DFT results

In the lab, SnO (P4/nmm) shows an electron affinity of 3.8 eV (printed film about 4 nm thick, UPS). EV93 gives a two-dimensional crystal of tin monoxide in Pca2₁ (2-layer) an electron affinity of 2.39 eV. HSE06 predicts that the (010) surface of Ni2AlP in P21/c (13.6 Å film) (remark: doubtful: it includes the strain energy of another functional's geometry) has a surface energy σ of 1.59 J/m^2. LDA predicts that ordered Zn₀.₅Cd₀.₅As₄ in P-1 has a calculated band-gap energy of 0.00 eV. HSE06 predicts that a v(As)⁰ center (site 1 of 2) in La₆BiAs₃Te₂ in P-1 (pure-element reservoirs, 36-atom supercell) (remark: doubtful: it includes the strain energy of another functional's geometry) has an E_form of 4.20 eV. r2SCAN gives Pt₇ZnSi₂(100) in I4/mmm (7.9 Å slab) a density of states within about 0.2 eV of the Fermi energy of 0.566 states/eV per atom. r2SCAN gives CaBiO₂I(110) in Cmcm (10.5 Å slab) a surface energy σ of 0.63 J/m^2. In the lab, TaSn2 (Fddd) shows a volume of 22.04 Å³/atom (diffraction). r2SCAN gives TaSn2 in P6222 a volume of 20.5 Å³ per atom. r2SCAN predicts that MgCd₄SeTe₄ in Cm has a hole effective mass (harmonic mean over directions) of 0.289 m0. HSE06 gives TaVMn₂Ir₂Al₂ in P-4m2 a density of states within about 0.4 eV of the Fermi energy of 0.010 states/eV per atom. MS-B86bl predicts that a Sn(Al) center in Hf₂WAl₃ in R-3m (substitution level 1/12) (remark: doubtful: it includes the strain energy of another functional's geometry) has a substitutional energy of 0.65 eV. PBEsol predicts that CaAuBi₂(100) in P4/nmm (11.7 Å slab) has a WF of 3.83 eV. PBEsol predicts that the (110) surface of MnPt2Al in P4/mmm (16.1 Å film) (remark: not the ground state) has a mean nearest-neighbour distance of 2.605 Å, a slab thickness between the outermost nuclei of 14.59 Å and a minimum distance between any two atoms of 2.467 Å.